When wurtzite-stannite MgCu2SiS4 is calculated with HSE06, the maximum first-shell Mg–neighbour separation r_max is 2.476 Å.

We ran WC on rutile-type RuO2 and found that its D(E) averaged from about 0.2 eV below to about 0.2 eV above EF is 0.601 states/eV per atom.

When monoclinic Fr3CuAg2Bi2 (space group C2/m, no. 12) is calculated with PET-MAD-S 1.6 (machine-learned potential), the bulk modulus K is 18 GPa.

We ran HSE06 on tetragonal Pd8Li (space group I4/mmm, no. 139) and found that its D(E) averaged from about 0.2 eV below to about 0.2 eV above EF is 0.866 states/eV per atom.

When triclinic C4Cl4S3 (space group P-1, no. 2) (at 3 GPa) is calculated with HSE06+D3, the a is 7.188 Å, the unit-cell parameter b is 7.566 Å, the c lattice constant is 8.408 Å, the calculated density is 2.367 g/cc, the average nearest-neighbor distance is 1.639 Å and the minimum first-shell distance around Cl is 1.676 Å.

When cubic Ca6Ga2O (space group Fm-3m, no. 225) is calculated with AM05 (remark: doubtful: it includes the strain energy of another functional's geometry), the formation energy from the elements is -0.86 eV/atom.

When orthorhombic Fe14AlPb (space group Cmmm, no. 65) is calculated with PBEsol, the formation energy from the elements is 0.11 eV/atom.

Measurements on TaS2 (Fmm2) find a volume of 35.06 Å³/atom (diffraction). When 1T-TaS2 (space group P-3m1, no. 164) is calculated with rev-vdW-DF2, the cell volume per atom is 19.1 Å^3/atom.

We ran rVV10 on triclinic C6H14P4O4Te2 (space group P-1, no. 2) ((001) biaxial strain, ε = +1.2%) and found that its theoretical energy gap is 0.55 eV.

When monoclinic Nb10PdPt (space group C2/m, no. 12) is calculated with HSE06, the formation energy from the elements is -0.21 eV/atom.

We ran MVS on triclinic C12H14Cl4N4O2Pt (space group P-1, no. 2) and found that its theoretical direct band gap is 1.962 eV.

When cubic NiCdC6N6 (space group Fm-3m, no. 225) is calculated with MACE-MPA-0 (machine-learned potential), the elastic stiffness constant C11 is 54.97 GPa, the elastic stiffness constant C12 is 22.89 GPa and the elastic stiffness constant C44 is -3.32 GPa.